formula & symmetry & system & theory & remark & result & observed \\
\hline
K₃ReC₄N₄O₂ & P1̄ & neutral V_O, 28-atom simulation cell & GGA-PBEsol & doubtful & calculated largest energy gap near the Fermi level 1.054 eV & - \\
NaLaHf₂O₆ & Imm2 & - & LDA & - & calculated largest energy gap near the Fermi level 3.971 eV; calculated energy gap between occupied and unoccupied states 3.971 eV & - \\
chalcopyrite zinc tin diarsenide & - & Hf_Zn, 1 of 8 replaced & HSE06 & - & calculated largest energy gap near the Fermi level 0.741 eV; calculated energy gap between occupied and unoccupied states 0.000 eV & undoped ZnSnAs2 (chalcopyrite, I-42d): band gap = 0.73 eV (at Γ) \\
YAlN₂ & P4̄m2 & neutral Y_Al, 32-atom simulation cell & r²SCAN & - & calculated largest energy gap near the Fermi level 1.319 eV; calculated energy gap between occupied and unoccupied states 1.319 eV & - \\
anti-Ruddlesden–Popper Ca₄Bi₂O & - & Se_Bi, 1 of 10 replaced & GGA-PBEsol & - & calculated largest energy gap near the Fermi level 0.894 eV; calculated energy gap between occupied and unoccupied states 0.000 eV & - \\
SrSiO3 & Pm-3m & H substituting for O, 1 in 24 & HSE06 & - & calculated largest energy gap near the Fermi level 2.972 eV; calculated energy gap between occupied and unoccupied states 1.471 eV; total magnetic moment per cell 1 μB; largest on-site spin moment 0.159 μB & - \\
HfZrO4 & I41/amd & neutral Zr vacancy, 24-atom cell & HSE06 & - & calculated largest energy gap near the Fermi level 3.296 eV; total magnetic moment per cell 4 μB; largest on-site spin moment 0.503 μB & - \\
CdZn₅SeTe₅ & Cm & - & GGA-PBEsol & - & calculated largest energy gap near the Fermi level 0.719 eV; calculated energy gap between occupied and unoccupied states 0.719 eV & - \\
wurtzstannite CZGeS & - & Co_Cu, x_Co = 12.5% & HSE06 & - & calculated largest energy gap near the Fermi level 1.323 eV; calculated energy gap between occupied and unoccupied states 1.323 eV; total magnetic moment per cell 2 μB; largest on-site spin moment 1.884 μB & undoped Cu2ZnGeS4 (orthorhombic, Pmn21): band gap = 2.2 eV \\
KN2O2SF5 & P21/m & Cl substituting for O (2-fold site), 1 in 8 & rVV10 & doubtful & calculated largest energy gap near the Fermi level 0.764 eV & - \\
TiS3 & P21/m & Li substituting for S (site 3 of 3), 1 in 24 & HSE06 & doubtful: a hybrid seldom loses a moment, so this one has probably kept a false state from its start & calculated largest energy gap near the Fermi level 1.048 eV; calculated energy gap between occupied and unoccupied states 0.000 eV; total magnetic moment per cell 0.000 μB; largest on-site spin moment 0.011 μB & undoped TiS3 (P21/m): optical gap = 1.0 eV (rounded literature value) \\
cadmium gallium oxide (CdGa₂O₄) & Ama2 & N_O (site 1 of 3), 1 of 24 replaced & evGW0@r²SCAN & - & calculated largest energy gap near the Fermi level 2.150 eV; calculated energy gap between occupied and unoccupied states 2.150 eV & undoped CdGa2O4 (Fd-3m): band gap = 3.5 eV (powder, diffuse reflectance) \\